- wurtzite LiBr: r2SCAN ρ 2.88 g/cm^3, energy relative to the most stable decomposition products -922 meV/atom, cohesion energy 3.20 eV atom⁻¹; vs measured: LiBr (Fm-3m): density 3464 kg/m³ (298 K), cohesive energy 614 kJ/mol, or 3.18 eV per atom (heats of formation)
- AuGa in P2₁/m: r2SCAN E_form -0.20 eV atom⁻¹
- VHSe2 in R3m: r2SCAN+rVV10 E_form -0.61 eV atom⁻¹
- CuThSe in P4/nmm: r2SCAN E_form -0.93 eV atom⁻¹
- Mg₂InSbN₄ in Pmn2₁, Kᵢ: r2SCAN (remark: may include the filling of a band) binding energy Eb of one inserted K atom -4.29 eV, insertion voltage for a single K atom -4.29 V
- B2 VFe: r2SCAN shear modulus G 95 GPa, Young modulus 219 GPa; vs measured: shear modulus 65.6 GPa (ultrasonic pulse-echo)
- As2Te2S in R-3m, start: r²SCAN: G0W0@r2SCAN minimum direct gap from r²SCAN-based G₀W₀ 0.75 eV, ΔEg (direct minus fundamental, G0W0 from r²SCAN) 0.00 eV
- Zn₈ScO₅(BO₃)₂(OH)₃ in C2, non-spin-polarized: r2SCANh calculated band gap 3.68 eV
- zincospiroffite (Zn₂Te₃O₈), (111) surface plane: r2SCAN+rVV10 depth of the conduction band minimum below the vacuum level in semilocal DFT 2.59 eV, IE (semilocal DFT) 6.44 eV
- Ba₂Ca₂P₂O in I4/mmm: r2SCAN+rVV10 shear modulus G 36 GPa, Young modulus 88 GPa
- CdSnSbP in Cc: derived from HSE06, and from the study of doping limits (r2SCAN, against HSE06's band edges) energy difference between the n-type and p-type doping limits 1.04 eV
- Er₃Rh₂In₃ in P6̄2m, (101̄0) surface plane: r2SCAN E_vac − EF 3.82 eV
- NiPdAl2 in P4/mmm: r2SCAN average energy of a set of vacancies 1.03 eV
- Pd₄B in C2/c, (111̄) surface plane: RPBE E_vac − EF 4.28 eV
- RbBaPS₄ in Pnma: r2SCAN+rVV10 net spin moment 0.00 μB per atom
- Bi₂OTe₂ in P4/nmm, (001) surface plane: band alignment in G0W0 (on r2SCAN's bands) (remark: the crystal distorts in a learned potential) quasiparticle ionisation energy (IE) from G_0W_0 5.71 eV, G0W0 electron affinity 4.86 eV, G0W0 driving force for photocatalytic hydrogen evolution at pH 7 -0.84 eV, E(O2/H2O) − E_VBM (G0W0, pH 7) 0.46 eV, lower of the G0W0 driving forces for HER and OER on the most stable facet at pH 7 -0.84 eV